Calculated properties

| Compound | Symmetry | Case | Functional | Result | measured |
|---|---|---|---|---|---|
| BiEu2O4Cl | No. 99 | - | the Hubbard-I limit (on PBEsol, with multiplets scaled to measurement) | charge-transfer energy from the filled bands to the 4f shell 3.2 eV; valence of the lanthanide in the Hubbard-I limit 3 | - |
| La3Na2PS4 | No. 166 | - | r2SCAN | calculated least direct gap 1.73 eV | - |
| Bi2Pb2O4Te | No. 12 | - | r²SCAN+rVV10 | formation energy -1.1 eV/atom | - |
| Ni2LiSi | No. 225 | - | LDA | calculated band gap 0.0 eV | - |
| MoVO5 | No. 85 | kelvin: 600 | PBEsol+DMFT on the frontier bands at 600 K, paramagnetic | paramagnet's gap by DMFT on the frontier bands 1.4 eV; paramagnet's lasting local moment along one axis by DMFT on the frontier bands 1 μB; instantaneous local moment along one axis by DMFT on the frontier bands 0.99 μB | MoVO5 (P4/n): optical gap 0.9 eV (direct allowed plot, lower of two edges, photoacoustic spectroscopy) |
| BiLiF4 | No. 125 | - | r²SCAN+U | calculated band gap 3.9 eV | - |
| WAg2Se4 | No. 121 | - | vdW-DF-cx | density 6.56 g/cm³; energy above competing phases 135 meV/atom | - |
| GdWB4 | P6/mmm | - | r2SCAN | net magnetic moment 1.1 μB/atom | - |
| TaLi2CsS4 | No. 40 | - | PBE | net magnetic moment 0.0 μB/atom | - |
| LaOs2Ga2B | P4/mmm | - | r2SCAN | density 11.17 g/cm³; energy above competing phases -52 meV/atom; states at Fermi level 0.177 per eV per atom | - |
| Sr2RaI6 | No. 157 | - | r²SCAN+rVV10 | density 5.05 g/cm³; energy above competing phases 29 meV/atom; cohesive energy 3.54 eV/atom | - |
| TiThRa2O6 | No. 225 | - | r²SCANh | calculated band gap 4.1 eV | - |